Within DFT-LDA, wurtzite boron nitride is found to have a hole effective mass mh* harmonically averaged over directions of 0.701 m0.
Within GGA-PBEsol, BiBr₆Cs₂Cu (space group No. 123) (remark: doubtful) is found to have a density of states N(E) averaged over approximately EF ± 0.2 eV of 0.177 states/eV per atom.
Within revPBE, LaH3 (space group Fm-3m) (remark: doubtful) is found to have a density of states N(E) averaged over approximately EF ± 0.2 eV of 0.020 states/eV per atom.
An isolated sheet of Bi₂GeS₄ was studied in GGA-PBEsol (remark: doubtful), where its vacuum work function equals 6.36 eV.
KLaS₆Sn₂ (space group No. 123) was studied in PET-OMat-S (machine-learned potential), where its wavenumber of the lowest-lying optical phonon at the Brillouin zone centre (negative if imaginary) equals -80.51 cm-1.
Within GGA-PBEsol, O₄TiV (space group No. 166) is found to have a magnetic moment of 0.17 μB per atom.
Measurements on ZrGeO4 (I41/a) find a volume of 10.41 Å³/atom (diffraction). Within rigid-ion Morse (force field), zirconium germanate (space group No. 11) (remark: doubtful: it relaxed to a cell whose proportions differ from the given one's by over 8%) is found to have a volume of 12.0 Å³ per atom.
In experiments on unstrained RbCl (NaCl type, Fm-3m), the static permittivity is 4.92. rock-salt rubidium chloride (space group No. 225) (+3% biaxial strain in the (001) plane, other dimensions held) was studied in GGA-PBEsol, where its static dielectric constant ε0 equals 6.3.
Within GGA-PBEsol, ScRh6C2S2 (space group Pm) (+3% biaxial strain in the (100) plane) is found to have a longest Sc bond length in the first coordination shell of 2.575 angstrom and an out-of-plane strain ε⊥ for the (100) orientation of -5.081 %.
Within PET-OMAD-S (machine-learned potential), BInP₂ (space group No. 160) (remark: without LO-TO splitting) is found to have a top zone-centre optical mode of 700 cm-1.
Within revPBE, O₈Ti₃Zr (space group No. 8) (-1% biaxial strain in the (100) plane) (remark: doubtful) is found to have a hole effective mass mh* harmonically averaged over directions of 3.903 m0.
Se₇TeW₄ (space group No. 156) (+2% biaxial strain in the (0001) plane) was studied in PBE+D3(BJ), where its out-of-plane strain ε⊥ for the (0001) orientation equals -0.761 %.
Sb2S3 (space group P61) (at 2 GPa) was studied in DFT-LDA, where its hole effective mass mh* harmonically averaged over directions equals 1.868 m0.
Within GGA-PBEsol, Hf₂N₇Ti₅ (space group No. 12) (C2/m order with 48% unlike pairs) is found to have an enthalpy of formation of -1.94 eV per atom.
When unstrained Mo2N (I41/amd) is measured, the volume is 11.76 Å³/atom (diffraction). Mo2N (space group I41/amd) (+1% biaxial strain in the (001) plane) was studied in MACE-MPA-0 (machine-learned potential), where its volume equals 12.4 Å³ per atom.
Experiment gives In (I4/mmm) a C44 of 6.6 GPa (tetragonal). Within DFT-LDA, In (space group I4/mmm) is found to have a C44 of 6.70 GPa.